Computed values

We ran DFT (r2SCAN) on zinc-blende SiGe in F-43m and found that its atomic volume is 21.5 Å^3/atom.
When NiAs-type ZrTe in P63/mmc is calculated with DFT-PBEsol, the atomic volume is 23.2 Å^3/atom. As measured, it has a volume of 22.49 Å³/atom (diffraction).
When CuO₂Sn in P4mm, No. 99 is calculated with DFT (LDA), the atomic volume is 14.9 Å^3/atom.
We ran DFT-PBEsol on zincblende GeSn and found that its atomic volume is 28.6 Å^3/atom.
When half-Heusler BiLuPt in F4̄3m, No. 216 is calculated with PET-OMat-S (machine-learned potential), the atomic volume is 24.7 Å^3/atom.
When HfO₈Ti₃ in P3m1, No. 156 is calculated with DFT-PBE, the atomic volume is 26.0 Å^3/atom.
We ran PET-OMAD-S (machine-learned potential) on Ge₂Pd₂Sr in I4/mmm, No. 139 and found that its atomic volume is 19.4 Å^3/atom.
We ran DFT (r2SCAN) on Ga₂HfZr₃ in Fmm2, No. 42 and found that its atomic volume is 20.1 Å^3/atom.
When WMoTe4 in P-6m2 is calculated with rVV10, the atomic volume is 26.6 Å^3/atom.
We ran SevenNet-0+D3(BJ) (machine-learned potential) on cubic AlLaO₃ and found that its atomic volume is 10.8 Å^3/atom. When it is measured, the volume is 11.08 Å³/atom (diffraction).
We ran DFT-PBEsol on AsHg₂I in R3m, No. 160 and found that its atomic volume is 33.4 Å^3/atom.
We ran PET-OMAD-S (machine-learned potential) on Al₂As₂GaInSb₂ in Pm, No. 6 and found that its atomic volume is 27.1 Å^3/atom.